First-principles data

## Pb2PdCl6 (P2_1/c, #14), Br_Cl defect (site 3 of 3), 8.33% Br substitution
evGW0@r2SCAN results
theoretical largest energy gap near the Fermi level: 3.708 eV
theoretical energy of the lowest unoccupied state relative to the highest occupied state: 3.708 eV

## B3 MgTe
HISS results
theoretical largest energy gap near the Fermi level: 3.680 eV
theoretical energy of the lowest unoccupied state relative to the highest occupied state: 3.680 eV
measured: band gap = 3.6 eV